Simulation summary

PET-OMat-S (machine-learned potential) run on SrRuCuZn intermetallic [R3m] (remark: without LO-TO splitting) finished: maximum zone-center phonon frequency (no LO-TO splitting) = 235 cm-1
AM05 run on mercury magnesium telluride (HgMg2Te3) [Imm2] (remark: without LO-TO splitting) finished: maximum zone-center phonon frequency (no LO-TO splitting) = 251 cm-1
vdW-DF2 run on ZrInAl2 [P4/mmm] (remark: without LO-TO splitting) finished: maximum zone-center phonon frequency (no LO-TO splitting) = 251 cm-1
SevenNet-0+D3(BJ) (machine-learned potential) run on ZrGeO4 [C2/m] (remark: without LO-TO splitting) finished: maximum zone-center phonon frequency (no LO-TO splitting) = 892 cm-1; vs measured: ZrGeO4 (I41/a): highest zone-centre phonon = 802 cm⁻¹ (powder, Raman spectroscopy)
MACE-MPA-0 (machine-learned potential) run on TaCoCu2Al4 intermetallic [P4/mmm] (remark: doubtful: it relaxed to a cell whose proportions differ from the given one's by over 8%; without LO-TO splitting) finished: maximum zone-center phonon frequency (no LO-TO splitting) = 322 cm-1
r²SCAN+D3(BJ) run on C3H20N4O10 [Fmm2], at 4 GPa (remark: without LO-TO splitting) finished: maximum zone-center phonon frequency (no LO-TO splitting) = 3518 cm-1
r²SCAN+D3(BJ) run on Cu2RhCl6 [R-3] (remark: without LO-TO splitting) finished: maximum zone-center phonon frequency (no LO-TO splitting) = 329 cm-1
PET-OMAD-S (machine-learned potential) run on barium strontium mercury silicide (BaSrHgSi) [F-43m] (remark: without LO-TO splitting) finished: maximum zone-center phonon frequency (no LO-TO splitting) = 141 cm-1
DFT-PBEsol run on AlMo4GeC2 [P-6m2] (remark: without LO-TO splitting) finished: maximum zone-center phonon frequency (no LO-TO splitting) = 620 cm-1
MACE-MPA-0+D3(BJ) (machine-learned potential) run on GaTlSSe [P6_3mc] (remark: without LO-TO splitting) finished: maximum zone-center phonon frequency (no LO-TO splitting) = 280 cm-1
DFT-PBEsol run on ordered In0.5Al0.5Sb [R3m], (0001)-plane biaxial strain: +1% (remark: without LO-TO splitting) finished: maximum zone-center phonon frequency (no LO-TO splitting) = 305 cm-1
DFT-r2SCAN run on SiO2 [Ia-3d], +1.5% biaxial strain in the (111) plane (remark: without LO-TO splitting) finished: maximum zone-center phonon frequency (no LO-TO splitting) = 1210 cm-1; vs measured: unstrained SiO2 (rutile (stishovite), P42/mnm): highest zone-centre phonon = 967 cm⁻¹ (Raman scattering)